Compound & Symmetry & Case & Theory & Result & observed \\
\hline
CaSeF6 & C2/m & - & DD-RSH-CAM & optical absorption threshold at 10 per micron 8.711 eV; 589 nm reflectivity 3.582 %; real refractive index (589 nm) 1.467; optical extinction coefficient at a wavelength of 589 nm 0.000; real refractive index (193 nm) 1.611; optical extinction coefficient at a wavelength of 193 nm 0.000 & - \\
CdHfF6 & Fm-3m & - & hybrid DFT (HSE06) & optical absorption threshold at 10 per micron 9.018 eV; 589 nm reflectivity 2.439 %; real refractive index (589 nm) 1.370; optical extinction coefficient at a wavelength of 589 nm 0.000; real refractive index (193 nm) 1.456; optical extinction coefficient at a wavelength of 193 nm 0.000 & - \\
BaAl2ZrO6 & R-3 & - & revTPSS & optical absorption threshold at 10 per micron 5.041 eV; 589 nm reflectivity 9.711 %; real refractive index (589 nm) 1.905; optical extinction coefficient at a wavelength of 589 nm 0.000; real refractive index (193 nm) 2.101; optical extinction coefficient at a wavelength of 193 nm 0.499 & - \\
RbLiGeF6 & P312 & - & DFT (r2SCAN) & optical absorption threshold at 10 per micron 8.035 eV; 589 nm reflectivity 2.579 %; real refractive index (589 nm) 1.383; optical extinction coefficient at a wavelength of 589 nm 0.000; real refractive index (193 nm) 1.473; optical extinction coefficient at a wavelength of 193 nm 0.000 & - \\
PdTeO3 & P2_1/m & -1% biaxial strain in the (001) plane & hybrid DFT (HSE06) & optical absorption threshold at 10 per micron 3.285 eV; 589 nm reflectivity 17.49 %; real refractive index (589 nm) 2.438; optical extinction coefficient at a wavelength of 589 nm 0.000; real refractive index (193 nm) 2.041; optical extinction coefficient at a wavelength of 193 nm 1.176 & - \\
LaScAl2O6 & P-3m1 & - & evGW0@r2SCAN & optical absorption threshold at 10 per micron 6.628 eV; 589 nm reflectivity 8.881 %; real refractive index (589 nm) 1.849; optical extinction coefficient at a wavelength of 589 nm 0.000; real refractive index (193 nm) 2.285; optical extinction coefficient at a wavelength of 193 nm 0.039 & - \\
Rb2CdGeSe4 & I-4 & - & DFT (PBEsol) & optical absorption threshold at 10 per micron 2.257 eV; 589 nm reflectivity 26.76 %; real refractive index (589 nm) 3.135; optical extinction coefficient at a wavelength of 589 nm 0.160; real refractive index (193 nm) 1.770; optical extinction coefficient at a wavelength of 193 nm 1.755 & - \\
Cs2CdSbH & P2_1/m & on the lattice of Cs2CdAsH & DFT (PBEsol) & optical absorption threshold at 10 per micron 1.619 eV; 589 nm reflectivity 30.19 %; real refractive index (589 nm) 3.113; optical extinction coefficient at a wavelength of 589 nm 0.958; real refractive index (193 nm) 1.121; optical extinction coefficient at a wavelength of 193 nm 1.321 & - \\
Ge2SiN4 & I-42d & +2% uniaxial strain along [001] & DFT (PBEsol) & optical absorption threshold at 10 per micron 4.257 eV; 589 nm reflectivity 17.55 %; real refractive index (589 nm) 2.442; optical extinction coefficient at a wavelength of 589 nm 0.000; real refractive index (193 nm) 2.800; optical extinction coefficient at a wavelength of 193 nm 1.087 & - \\
spinel ZnGa2O4 & Fd-3m & - & hybrid DFT (HSE06) & optical absorption threshold at 10 per micron 4.790 eV; 589 nm reflectivity 10.16 %; real refractive index (589 nm) 1.936; optical extinction coefficient at a wavelength of 589 nm 0.000; real refractive index (193 nm) 2.151; optical extinction coefficient at a wavelength of 193 nm 0.308 & refractive index = 1.948 (spinel, single crystal, at 600 nm, ellipsometry) \\
CaSbO3 & R-3 & +1.5% shear strain between [11-20] and [0001] & DFT (PBEsol) & optical absorption threshold at 10 per micron 2.024 eV; 589 nm reflectivity 30.88 %; real refractive index (589 nm) 3.324; optical extinction coefficient at a wavelength of 589 nm 0.734; real refractive index (193 nm) 2.083; optical extinction coefficient at a wavelength of 193 nm 1.088 & - \\
NaCaP & F-43m & - & hybrid DFT (HSE06) & optical absorption threshold at 10 per micron 2.914 eV; 589 nm reflectivity 19.34 %; real refractive index (589 nm) 2.570; optical extinction coefficient at a wavelength of 589 nm 0.000; real refractive index (193 nm) 1.483; optical extinction coefficient at a wavelength of 193 nm 1.449 & - \\
BaTiAs2O8 & C2/m & - & DFT (PBEsol) & optical absorption threshold at 10 per micron 3.449 eV; 589 nm reflectivity 12.96 %; real refractive index (589 nm) 2.125; optical extinction coefficient at a wavelength of 589 nm 0.000; real refractive index (193 nm) 1.928; optical extinction coefficient at a wavelength of 193 nm 0.864 & - \\
Sr2AlTaO6 & P4/mmm & P4/mmm order with 33% unlike pairs & DFT (r2SCAN) & optical absorption threshold at 10 per micron 4.028 eV; 589 nm reflectivity 12.92 %; real refractive index (589 nm) 2.122; optical extinction coefficient at a wavelength of 589 nm 0.000; real refractive index (193 nm) 1.944; optical extinction coefficient at a wavelength of 193 nm 0.630 & - \\
MgZrO3 & Amm2 & - & TASK & optical absorption threshold at 10 per micron 6.459 eV; 589 nm reflectivity 8.124 %; real refractive index (589 nm) 1.797; optical extinction coefficient at a wavelength of 589 nm 0.000; real refractive index (193 nm) 2.437; optical extinction coefficient at a wavelength of 193 nm 0.129 & - \\
MgPbP2 & I-42d & +0.8% uniaxial strain along [001] & r2SCANh & optical absorption threshold at 10 per micron 1.954 eV; 589 nm reflectivity 40.95 %; real refractive index (589 nm) 4.338; optical extinction coefficient at a wavelength of 589 nm 0.942; real refractive index (193 nm) 1.672; optical extinction coefficient at a wavelength of 193 nm 2.413 & - \\
Sr3Ga3Si2SbO14 & P321 & on the lattice of Ba3Ga3Si2SbO14 & r2SCAN0 & optical absorption threshold at 10 per micron 6.843 eV; 589 nm reflectivity 6.124 %; real refractive index (589 nm) 1.658; optical extinction coefficient at a wavelength of 589 nm 0.000; real refractive index (193 nm) 1.934; optical extinction coefficient at a wavelength of 193 nm 0.038 & - \\
Al5H9 & I4mm & - & rev-vdW-DF2 & optical absorption threshold at 10 per micron 2.934 eV; 589 nm reflectivity 16.28 %; real refractive index (589 nm) 2.353; optical extinction coefficient at a wavelength of 589 nm 0.000; real refractive index (193 nm) 1.426; optical extinction coefficient at a wavelength of 193 nm 1.174 & - \\
α-Li3N & - & - & WC & optical absorption threshold at 10 per micron 1.901 eV; 589 nm reflectivity 28.10 %; real refractive index (589 nm) 3.032; optical extinction coefficient at a wavelength of 589 nm 0.781; real refractive index (193 nm) 1.288; optical extinction coefficient at a wavelength of 193 nm 0.702 & refractive index = 2.12 (at 589 nm) \\
WSBr4 & P-1 & - & MS0 & optical absorption threshold at 10 per micron 1.690 eV; 589 nm reflectivity 27.74 %; real refractive index (589 nm) 2.714; optical extinction coefficient at a wavelength of 589 nm 1.109; real refractive index (193 nm) 1.910; optical extinction coefficient at a wavelength of 193 nm 0.792 & - \\
ordered SnPtS1.5Se2.5 & Pm & on the lattice of Ti2Pt2S3Se5 & r2SCAN+rVV10 & optical absorption threshold at 10 per micron 1.704 eV; 589 nm reflectivity 48.31 %; real refractive index (589 nm) 4.705; optical extinction coefficient at a wavelength of 589 nm 1.966; real refractive index (193 nm) 2.358; optical extinction coefficient at a wavelength of 193 nm 2.124 & - \\
Ga2Al4P5As & P3m1 & -3% biaxial strain in the (0001) plane & hybrid DFT (HSE06) & optical absorption threshold at 10 per micron 3.931 eV; 589 nm reflectivity 23.94 %; real refractive index (589 nm) 2.916; optical extinction coefficient at a wavelength of 589 nm 0.000; real refractive index (193 nm) 2.350; optical extinction coefficient at a wavelength of 193 nm 3.086 & - \\
MgBe7S5Se3 & P3m1 & - & vdW-DF2 & optical absorption threshold at 10 per micron 4.868 eV; 589 nm reflectivity 17.75 %; real refractive index (589 nm) 2.456; optical extinction coefficient at a wavelength of 589 nm 0.000; real refractive index (193 nm) 3.721; optical extinction coefficient at a wavelength of 193 nm 2.143 & - \\
SiS2 & I4/mcm & - & r2SCAN+D4 & optical absorption threshold at 10 per micron 4.607 eV; 589 nm reflectivity 13.41 %; real refractive index (589 nm) 2.155; optical extinction coefficient at a wavelength of 589 nm 0.000; real refractive index (193 nm) 2.217; optical extinction coefficient at a wavelength of 193 nm 1.494 & - \\
Cu2ZnGeS4 & Ama2 & - & DFT (PBEsol) & optical absorption threshold at 10 per micron 1.333 eV; 589 nm reflectivity 28.57 %; real refractive index (589 nm) 3.029; optical extinction coefficient at a wavelength of 589 nm 0.854; real refractive index (193 nm) 2.288; optical extinction coefficient at a wavelength of 193 nm 2.096 & Cu2ZnGeS4 (I-4): refractive index = 2.65 (at 886 nm, variable-angle spectroscopic ellipsometry) \\
MgBe2S3 & Cc & - & SCAN & optical absorption threshold at 10 per micron 5.415 eV; 589 nm reflectivity 15.08 %; real refractive index (589 nm) 2.270; optical extinction coefficient at a wavelength of 589 nm 0.000; real refractive index (193 nm) 3.665; optical extinction coefficient at a wavelength of 193 nm 1.068 & - \\
Au2GaAsSe4 & I-4 & - & LAK & optical absorption threshold at 10 per micron 1.268 eV; 589 nm reflectivity 40.38 %; real refractive index (589 nm) 2.997; optical extinction coefficient at a wavelength of 589 nm 2.033; real refractive index (193 nm) 2.043; optical extinction coefficient at a wavelength of 193 nm 1.744 & - \\
ordered MgS0.25Se0.5Te0.25 & Ama2 & - & hybrid DFT (HSE06) & optical absorption threshold at 10 per micron 4.709 eV; 589 nm reflectivity 13.73 %; real refractive index (589 nm) 2.177; optical extinction coefficient at a wavelength of 589 nm 0.000; real refractive index (193 nm) 2.508; optical extinction coefficient at a wavelength of 193 nm 1.774 & - \\
TeO3 & P6322 & - & DFT (r2SCAN) & optical absorption threshold at 10 per micron 3.296 eV; 589 nm reflectivity 14.71 %; real refractive index (589 nm) 2.221; optical extinction coefficient at a wavelength of 589 nm 0.203; real refractive index (193 nm) 2.111 & - \\
chalcopyrite CdGeP2 & I-42d & +1.6% biaxial strain in the (110) plane & HLE17 & optical absorption threshold at 10 per micron 2.001 eV; 589 nm reflectivity 38.25 %; real refractive index (589 nm) 4.092; optical extinction coefficient at a wavelength of 589 nm 0.762; real refractive index (193 nm) 1.592; optical extinction coefficient at a wavelength of 193 nm 2.265 & unstrained CdGeP2 (chalcopyrite, I-42d): refractive index = 3.15 (at 10600 nm) \\
LaAlTiO5 & C2/c & on the lattice of LaAlSiO5 & DD-r2SCANH & optical absorption threshold at 10 per micron 7.016 eV; 589 nm reflectivity 10.33 %; real refractive index (589 nm) 1.948; optical extinction coefficient at a wavelength of 589 nm 0.000; real refractive index (193 nm) 2.405; optical extinction coefficient at a wavelength of 193 nm 0.041 & - \\
Pd2PtHg2O8 & C2/m & - & TASK & optical absorption threshold at 10 per micron 1.744 eV; 589 nm reflectivity 30.20 %; real refractive index (589 nm) 3.170; optical extinction coefficient at a wavelength of 589 nm 0.882; real refractive index (193 nm) 1.122; optical extinction coefficient at a wavelength of 193 nm 1.720 & - \\